monoclinic YBa<sub>3</sub>Sb<sub>3</sub> (C2/c, #15), Rb<sub>Ba</sub> defect (4-fold site), 1 in 12
functional: DFT-HSE06
theoretical largest spacing between adjacent energy levels near the Fermi level: 0.706 eV
theoretical electronic gap between occupied and empty levels: 0.000 eV

tetragonal CuNa<sub>2</sub>CsS<sub>2</sub> (I4mm, #107), V<sub>S</sub><sup>×</sup> defect (site 2 of 2), 30-atom cell
functional: DFT-PBEsol
theoretical largest spacing between adjacent energy levels near the Fermi level: 1.653 eV
theoretical electronic gap between occupied and empty levels: 1.653 eV

InGaTe2 (P3m1), Tl substituting for In (site 1 of 4), 8.33% Tl
functional: B1WC
theoretical largest spacing between adjacent energy levels near the Fermi level: 0.916 eV
theoretical electronic gap between occupied and empty levels: 0.916 eV

trigonal Na<sub>3</sub>Ba<sub>3</sub>SbBi<sub>2</sub> (P31m, #157), Bi<sub>i</sub><sup>×</sup> defect, 27-atom cell
functional: DFT-HSE06
remark: doubtful
theoretical largest spacing between adjacent energy levels near the Fermi level: 0.418 eV
total spin moment m<sub>s</sub> of the cell: 1 Bohr magnetons

hexagonal delafossite CuYO<sub>2</sub>, H<sub>O</sub> defect, 1 in 16
functional: vdW-DF2
theoretical largest spacing between adjacent energy levels near the Fermi level: 2.530 eV
theoretical electronic gap between occupied and empty levels: 0.000 eV
experiment: undoped CuYO2 (phase not stated): optical gap = 3.5 eV

Al2SiS (I-42d)
functional: DFT-HSE06
theoretical largest spacing between adjacent energy levels near the Fermi level: 1.785 eV
theoretical electronic gap between occupied and empty levels: 1.785 eV

CaPS3 (P21/c), Ge substituting for P, 1 in 8
functional: r²SCAN50
remark: doubtful
theoretical largest spacing between adjacent energy levels near the Fermi level: 3.486 eV

monoclinic ZnCu<sub>2</sub>SiS<sub>3</sub>Se (Cm, #8), Co<sub>Cu</sub> defect, 1 in 8
functional: M06-SX
theoretical largest spacing between adjacent energy levels near the Fermi level: 2.038 eV
theoretical electronic gap between occupied and empty levels: 2.038 eV
total spin moment m<sub>s</sub> of the cell: 2 Bohr magnetons
largest on-site spin moment: 1.880 Bohr magnetons

trigonal Zn<sub>2</sub>HgSeTe<sub>2</sub> (P3m1, #156)
functional: DFT-HSE06
theoretical largest spacing between adjacent energy levels near the Fermi level: 0.468 eV
theoretical electronic gap between occupied and empty levels: 0.468 eV

tetragonal titanium disulphide (TiS<sub>2</sub>) (I4<sub>1</sub>/amd, #141), Sn<sub>Ti</sub> defect, 1 in 8
functional: DFT-HSE06
theoretical largest spacing between adjacent energy levels near the Fermi level: 0.254 eV
theoretical electronic gap between occupied and empty levels: 0.254 eV
experiment: undoped TiS2 (P-3m1): band gap = 0.2 eV (approximate, degenerate semiconductor)

SnS2 (I41/amd)
functional: PBEsol0+SOC
theoretical largest spacing between adjacent energy levels near the Fermi level: 2.724 eV
theoretical electronic gap between occupied and empty levels: 2.724 eV
experiment: SnS2 (P-3m1): band gap = 2.21 eV (single crystal, grown by chemical vapor transport)

orthorhombic CuSbS (Pnma, #62), Bi<sub>Sb</sub> defect, 1 in 8
functional: ωB97X
remark: doubtful
theoretical largest spacing between adjacent energy levels near the Fermi level: 4.939 eV
theoretical electronic gap between occupied and empty levels: 4.939 eV

KLaIn2Cl6 (R3), neutral H interstitial, 30-atom cell
functional: HISS
theoretical largest spacing between adjacent energy levels near the Fermi level: 1.951 eV
theoretical electronic gap between occupied and empty levels: 1.892 eV
total spin moment m<sub>s</sub> of the cell: 1 Bohr magnetons
largest on-site spin moment: 0.115 Bohr magnetons

RuCd2C6N6 (P-31m)
functional: DFT-HSE06
theoretical largest spacing between adjacent energy levels near the Fermi level: 4.011 eV
theoretical electronic gap between occupied and empty levels: 4.011 eV

chalcopyrite silver thioaluminate, Pb<sub>Al</sub> defect, 1 in 8
functional: DD-PBE0
theoretical largest spacing between adjacent energy levels near the Fermi level: 1.508 eV
theoretical electronic gap between occupied and empty levels: 0.000 eV
experiment: undoped AgAlS2 (I-42d): band gap = 3.13 eV (single crystal, room-temperature gap)

monoclinic aluminum(III) oxide (Al<sub>2</sub>O<sub>3</sub>) (Cm, #8), V<sub>O</sub><sup>×</sup> defect (2-fold site), 30-atom cell
functional: GW (G0W0 from r²SCAN)
theoretical largest spacing between adjacent energy levels near the Fermi level: 6.432 eV
theoretical electronic gap between occupied and empty levels: 6.432 eV
experiment: undoped Al2O3 (phase not stated): band gap = 8.8 eV (direct)

trigonal SnSSe (P3m1, #156), S<sub>Sn</sub><sup>×</sup> defect (site 3 of 4), 36-atom cell
functional: SCAN0
theoretical largest spacing between adjacent energy levels near the Fermi level: 2.261 eV
theoretical electronic gap between occupied and empty levels: 2.261 eV
experiment: SnSSe (alloy, P-3m1): band gap = 1.59 eV (nanostructure, diffuse reflectance)

Ga4NP2As (P-4m2)
functional: DFT-HSE06
theoretical largest spacing between adjacent energy levels near the Fermi level: 1.077 eV
theoretical electronic gap between occupied and empty levels: 1.077 eV

cinnabar-type HgSe (P3221), Ni substituting for Hg, 1 in 12
functional: mBEEF
theoretical largest spacing between adjacent energy levels near the Fermi level: 0.386 eV
theoretical electronic gap between occupied and empty levels: 0.386 eV
experiment: undoped HgSe (F-43m): band gap = 0.0 eV (zero-gap material)

tetragonal ZnSc<sub>6</sub>GeN<sub>8</sub> (P-42m, #111), P<sub>N</sub> defect (next to 1 Ge and 3 Sc), 1 in 16
functional: DFT-PBEsol
theoretical largest spacing between adjacent energy levels near the Fermi level: 1.635 eV
theoretical electronic gap between occupied and empty levels: 1.635 eV

triclinic bismuth orthotantalate (BiTaO<sub>4</sub>) (P-1, #2)
functional: HISS
theoretical largest spacing between adjacent energy levels near the Fermi level: 4.842 eV
theoretical electronic gap between occupied and empty levels: 4.842 eV
experiment: band gap = 2.77 eV (powder, UV-visible diffuse reflectance)

tetragonal magnesium dicarbide (MgC<sub>2</sub>) (P4<sub>2</sub>/mnm, #136), Nb<sub>Mg</sub> defect, 1 in 16
functional: N12-SX
theoretical largest spacing between adjacent energy levels near the Fermi level: 2.091 eV
theoretical electronic gap between occupied and empty levels: 1.116 eV
total spin moment m<sub>s</sub> of the cell: 1 Bohr magnetons
largest on-site spin moment: 0.610 Bohr magnetons

In2GaAl5N8 (Cm), Ge substituting for In (site 1 of 2), 1 in 4
functional: optB88-vdW
theoretical largest spacing between adjacent energy levels near the Fermi level: 2.034 eV
theoretical electronic gap between occupied and empty levels: 0.000 eV

cubic zinc monoxide (ZnO) (F-43m, #216), Cd<sub>Zn</sub> defect, 1 in 16
functional: optPBE-vdW
theoretical largest spacing between adjacent energy levels near the Fermi level: 0.605 eV
theoretical electronic gap between occupied and empty levels: 0.605 eV
experiment: undoped ZnO (zinc blende, F-43m): band gap = 3.27 eV

hexagonal gallium monotelluride (P6<sub>3</sub>/mmc, #194)
functional: M08-HX
theoretical largest spacing between adjacent energy levels near the Fermi level: 3.107 eV
theoretical electronic gap between occupied and empty levels: 3.107 eV
experiment: GaTe (P63/mmc): smallest direct gap = 1.45 eV (film, optical transmission)

rhombohedral TaLi<sub>7</sub>O<sub>6</sub> (R3, #146), As<sub>Li</sub> defect (site 1 of 3), 1 in 14
functional: SOGGA11
theoretical largest spacing between adjacent energy levels near the Fermi level: 2.171 eV
theoretical electronic gap between occupied and empty levels: 2.171 eV

fergusonite gadolinium orthoniobate, Ag<sub>Nb</sub> defect, 1 in 4
functional: CAM-B3LYP
remark: doubtful
theoretical largest spacing between adjacent energy levels near the Fermi level: 4.871 eV
experiment: undoped GdNbO4 (monoclinic fergusonite, C2/c): band gap = 4.93 eV (powder, UV-vis diffuse reflectance)

monoclinic PdNa<sub>2</sub>O<sub>3</sub> (C2/m, #12)
functional: r²SCAN+SOC
theoretical largest spacing between adjacent energy levels near the Fermi level: 1.428 eV
theoretical electronic gap between occupied and empty levels: 1.428 eV

monoclinic Ga<sub>2</sub>TiF<sub>8</sub> (C2/m, #12), Ge<sub>Ga</sub> defect, 1 in 6
functional: DSH
remark: doubtful
theoretical largest spacing between adjacent energy levels near the Fermi level: 3.707 eV

orthorhombic dicadmium stannate
functional: TASK
theoretical largest spacing between adjacent energy levels near the Fermi level: 1.958 eV
theoretical electronic gap between occupied and empty levels: 1.958 eV

Bi2Sb4SeTe8 (P3m1)
functional: r²SCAN+D3(BJ)
theoretical largest spacing between adjacent energy levels near the Fermi level: 0.312 eV
theoretical electronic gap between occupied and empty levels: 0.312 eV

cubic Zn<sub>4</sub>P<sub>6</sub>N<sub>12</sub>Se (I-43m, #217)
functional: DFT-HSE06
theoretical largest spacing between adjacent energy levels near the Fermi level: 5.808 eV
theoretical electronic gap between occupied and empty levels: 5.808 eV